With DFT (PBEsol), we obtain for PbVO₃ (P4mm, No. 99) (remark: without LO-TO splitting) a highest zone-center phonon of 823 cm-1. When PbVO3 (P4mm) is measured, the highest zone-centre phonon is 874 cm⁻¹ (single crystal, polarized Raman at room temperature).
Calculations on B2PSb (R3m) (at 8 GPa) with DFT-LDA (remark: without LO-TO splitting) yield a highest zone-center phonon of 827 cm-1.
With SevenNet-0 (machine-learned potential), we obtain for Zn₃GaAlO₆ (R3m, No. 160) (remark: without LO-TO splitting) a highest zone-center phonon of 662 cm-1.
Calculations on Al₃As₂Sb (P3m1, No. 156) with r2SCAN meta-GGA (remark: without LO-TO splitting) yield a highest zone-center phonon of 375 cm-1.
With PET-OMAD-S (machine-learned potential), we obtain for Ta₃Nb₄N₇ (C2/m, No. 12) (remark: without LO-TO splitting) a highest zone-center phonon of 623 cm-1.
With DFT (PBE), we obtain for BaCa₂PbS (P4/mmm, No. 123) (remark: without LO-TO splitting) a highest zone-center phonon of 302 cm-1.
With r²SCAN+rVV10, we obtain for ordered W₀.₂₅Mo₀.₇₅O₃ (Pm, No. 6) (+2.4% equibiaxial strain in (001), other strain components zero) (remark: without LO-TO splitting) a highest zone-center phonon of 1056 cm-1.
Calculations on ordered Al₀.₅Ga₀.₅P (P4̄m2, No. 115) with PET-OMAD-S (machine-learned potential) (remark: without LO-TO splitting) yield a highest zone-center phonon of 426 cm-1.
With GFN1-xTB (tight binding), we obtain for Al4NPAs2 (I-4) (remark: without LO-TO splitting) a highest zone-center phonon of 458 cm-1.
With PET-OMat-S (machine-learned potential), we obtain for wurtzite InN ((101̄0) biaxial strain, ε = -3%) (remark: without LO-TO splitting) a highest zone-center phonon of 563 cm-1. When InN (F-43m) is measured, the highest zone-centre phonon is 457 cm⁻¹ (film, Raman scattering).
Calculations on natrite (Na₂CO₃) with DFT (PBEsol) (remark: without LO-TO splitting) yield a highest zone-center phonon of 1439 cm-1. When Na2CO3 (C2/m) is measured, the highest zone-centre phonon is 1425 cm⁻¹ (film, 80 K, infrared absorption).
Calculations on ordered Hf₀.₅Ti₀.₅O₂ (I4̄m2, No. 119) ((001) biaxial strain, ε = -0.75%) with PET-MAD-S 1.6 (machine-learned potential) (remark: without LO-TO splitting) yield a highest zone-center phonon of 693 cm-1.
With PET-MAD-S 1.6+D3(BJ) (machine-learned potential), we obtain for InAlSb2 (I-42d) (+1% biaxial strain in the (001) plane) (remark: without LO-TO splitting) a highest zone-center phonon of 310 cm-1.
With PET-MAD-S 1.6 (machine-learned potential), we obtain for rhombohedral KNbO₃ (R3m, No. 160) (remark: without LO-TO splitting) a highest zone-center phonon of 568 cm-1. When it is measured, the highest zone-centre phonon is 600 cm⁻¹ (A1(TO) frequency).
With r2SCAN meta-GGA, we obtain for ordered In₀.₅Al₀.₅As₀.₅P₀.₅ (P3m1, No. 156) (remark: without LO-TO splitting) a highest zone-center phonon of 413 cm-1.
Calculations on a 2D slab of NbS₂ with AM05 (remark: without LO-TO splitting) yield a highest zone-center phonon of 388 cm-1.